DFT results

According to HSE06+D3, Mo3S4Se2 (Cm) (+3% biaxial strain in the (001) plane) has a calculated smallest direct gap of 1.940 eV, an energy relative to the unstrained cell of 11.26 meV/atom and a mean in-plane stress, positive in tension of 3.029 GPa.
According to r2SCAN+D3(BJ), C7H7ClN2S (No. 2) (at 2 GPa) has a volume of 10.0 Å³ per atom. In experiments on C7H7ClN2S (P-1) at ambient pressure, the volume is 11.51 Å³/atom (100 K, diffraction).
According to LDA, Y2FeC (No. 71) (no spin) has a density of states within about 0.4 eV of the Fermi level of 0.936 states/eV per atom.
At the optB86b-vdW level, ordered Sn0.5Si0.125Ge0.375 (No. 25) shows a calculated band gap of 0.00 eV.
According to PBEsol, SnGeGa4Se8 (No. 160) (on the lattice of SnGeIn4Se8) has a density of states within about 0.4 eV of the Fermi level of 0.383 states/eV per atom.
According to r2SCAN-L, PdNi2Au2In (No. 156) (remark: doubtful: the cells may differ in a second way, such as a distortion that only some of them made, so their differences needn't come from the stated change) has a density of states within about 0.2 eV of the Fermi level of 0.688 states/eV per atom.
At the PBEsol level, TlHgSbBr6 (No. 149) shows an energy of formation of -0.73 eV per atom.
At the r2SCAN level, TiTa2Mo4 (No. 12) shows a volume of 16.4 Å³ per atom.
At the PBEsol level, In3S4 (No. 227) (+1% biaxial strain in the (001) plane) (remark: doubtful) shows an energy relative to the unstrained cell of 0.667 meV/atom.
At the DD-RSH-CAM level, TiCl2 (titanium(II) chloride) (No. 42) (+1% biaxial strain in the (010) plane, other dimensions held) shows a calculated smallest direct gap of 1.451 eV.
According to r2SCAN, MoCu5 (No. 189) has an elastic constant C33 of 308.6 GPa, an elastic constant C44 of 49.04 GPa, a Poisson's ratio (Hill average) of 0.352, a longitudinal speed of sound in a polycrystal of 5.281 km/s, a transverse speed of sound in a polycrystal of 2.524 km/s and an elastic Debye temperature of 366.7 K.
At the rVV10 level, C10H8N2S (P-1) shows a lowest optical phonon at the zone centre (negative if imaginary) of 57.22 cm⁻¹.
According to BLYP, SrLaVO4 (No. 65) has a calculated band gap of 0.00 eV.
According to AM05, famatinite-type Cu3SbSe4 (+1% uniaxial strain along [001]) has a volume of 22.8 Å³ per atom. Experimentally, unstrained Cu3SbSe4 (I-42m) has a volume of 22.59 Å³/atom (diffraction).
At the GLLB-SC level, Pb2CaB6O12 (R-3) (remark: doubtful) shows a mean electron mass of 2.61 electron masses.
According to PBEsol, AgInSeTe (No. 160) has a density of states within about 0.2 eV of the Fermi level of 0.276 states/eV per atom.